{"formula": "Mg32TiRh31Si32", "sg": "Cm", "xc": "DFT (r2SCAN)", "average volume per atom [Å3/atom]": 15}
{"formula": "AsHgRb", "sg": "P63/mmc", "xc": "DFT (r2SCAN)", "average volume per atom [Å3/atom]": 32}
{"formula": "hexagonal NdO4P", "observed": "NdO4P (P21/c): volume 12.14 Å³/atom (diffraction)", "xc": "DFT (r2SCAN)", "average volume per atom [Å3/atom]": 16}
{"formula": "Fe2Ge3O8", "sg": "P4332", "xc": "hybrid DFT (HSE06)", "average volume per atom [Å3/atom]": 11}
{"formula": "AlLaNi4", "sg": "Cmmm", "xc": "DFT (r2SCAN)", "average volume per atom [Å3/atom]": 15}
{"formula": "BLiNiO3", "sg": "C2/c", "xc": "r²SCAN+U", "average volume per atom [Å3/atom]": 9}
{"formula": "Ba3Bi2MgO9", "sg": "P63/mmc", "xc": "r²SCAN+rVV10", "average volume per atom [Å3/atom]": 15}
{"formula": "Ag32OsSe32Sn7", "sg": "Cm", "xc": "r²SCAN+rVV10", "average volume per atom [Å3/atom]": 24}
{"formula": "Ti3Tc2Cd", "sg": "P4/mmm", "xc": "DFT (r2SCAN)", "average volume per atom [Å3/atom]": 16}
{"formula": "Na2Ni7O14", "sg": "P-1", "xc": "r²SCAN+U", "average volume per atom [Å3/atom]": 12}
{"formula": "Ag16Al7B8O32Sc", "sg": "I-4", "xc": "hybrid DFT (HSE06)", "average volume per atom [Å3/atom]": 11}
{"formula": "Ni6Si2B", "sg": "P-62m", "observed": "volume 10.38 Å³/atom (diffraction)", "xc": "DFT (r2SCAN)", "average volume per atom [Å3/atom]": 10}
{"formula": "AgRhS2", "sg": "P21/m", "xc": "DFT (r2SCAN)", "average volume per atom [Å3/atom]": 19}
{"formula": "S3Sn4Te", "sg": "Pm", "xc": "optB86b-vdW", "average volume per atom [Å3/atom]": 27}
{"formula": "wurtz-stannite CdCu2S4Sn", "xc": "DFT (r2SCAN)", "average volume per atom [Å3/atom]": 21}
{"formula": "Cu7Ga8KO16", "sg": "C2/m", "xc": "DFT (r2SCAN)", "average volume per atom [Å3/atom]": 11}